First-principles data

We ran DFT-PBEsol on B1 cadmium(II) sulfide (uniaxial strain ε = -0.5% along [111]) and found that its atomic volume is 19.7 Å³ per atom. Measurements on unstrained CdS (F-43m) find a volume of 24.81 Å³/atom (diffraction).